First-principles data

Na2Ti2Sb2O (space group I4/mmm) was studied in PBE+D3, where its E_f equals -1.11 eV per atom.
Within PBE, ZnSc2S4 (space group Fd-3m) is found to have an E_f of -1.61 eV per atom.
Within revPBE+D3, TiS3 (space group P21/m) is found to have an E_f of -1.08 eV per atom.
Within LAK, Nd10OSe14 (space group I41/acd, #142) is found to have an E_f of -2.19 eV per atom.
Within PBE, EuPd2Si2 (space group I4/mmm, #139) is found to have an E_f of -0.84 eV per atom.
When InI (Cmcm) is measured, the formation enthalpy is -27.8 kcal/mol (298 K). indium(I) iodide (space group Cmcm, #63) was studied in optB88-vdW, where its E_f equals -0.54 eV per atom.
Ba2YbTaO6 (space group Fm-3m, #225) was studied in PBE0, where its E_f equals -3.25 eV per atom.
In the lab, ThRh3 (Pm-3m) shows a formation enthalpy of -321.7 kJ/mol (cubic, 298 K). Within PBE, ThRh3 (space group Pm-3m) is found to have an E_f of -0.70 eV per atom.
Cs2Ag2TiS4 (space group P42/mcm) was studied in BLYP, where its E_f equals -1.10 eV per atom.
Experimentally, ThSi2 (P6/mmm) has a formation enthalpy of -174.1 kJ/mol, or -0.6015 eV/atom (hexagonal, 298 K). Within r2SCANh, ThSi2 (space group P6/mmm) is found to have an E_f of -0.64 eV per atom.
Experimentally, Cu3SbSe3 (Pnma) has a formation enthalpy of -0.2428 eV/atom (powder, 298 K, EMF). Cu3SbSe3 (space group Pnma) was studied in BLYP, where its E_f equals -0.14 eV per atom.
Measurements on H4B2O4 (phase not stated) find a formation enthalpy of -1410 kJ/mol (single crystal, 298.15 K, solution reaction calorimetry). Within HSE06, bis-boronic acid (space group P21/c, #14) is found to have an E_f of -1.42 eV per atom.
Within MS2, chalcopyrite AgInS2 (space group I-42d) is found to have an E_f of -0.39 eV per atom.
When CoP (Pnma) is measured, the formation enthalpy is -125.6 kJ/mol (298 K, relative to white phosphorus). CoP (space group Pnma) was studied in r2SCAN, where its E_f equals -0.51 eV per atom.
KGaSnSe4 (space group I222, #23) was studied in rVV10, where its E_f equals -0.66 eV per atom.
Experimentally, LaTe (Fm-3m) has a formation enthalpy of -279.2 kJ/mol (298 K, Knudsen effusion mass spectrometry). rock-salt LaTe (space group Fm-3m) was studied in LDA, where its E_f equals -1.62 eV per atom.
Within r2SCAN, YCrO4 (space group I41/amd) is found to have an E_f of -2.83 eV per atom.
Within r2SCAN+D3, strontium gallate (space group P21/c, #14) is found to have an E_f of -2.49 eV per atom.
Within PBE0, titanium(IV) chloride (space group P21/c, #14) is found to have an E_f of -1.75 eV per atom.
Ba4Ge3S9Cl2 (space group P63) was studied in r2SCAN, where its E_f equals -1.59 eV per atom.
Within revPBE, CsInCl3 (space group I4/m, #87) is found to have an E_f of -1.45 eV per atom.
spinel zinc gallate was studied in HSE06, where its E_f equals -1.87 eV per atom.
wurtz-stannite AgCd2GaS4 was studied in r2SCAN, where its E_f equals -0.72 eV per atom.
Within revPBE+D3, calcite-type VBO3 (space group R-3c) is found to have an E_f of -2.19 eV per atom.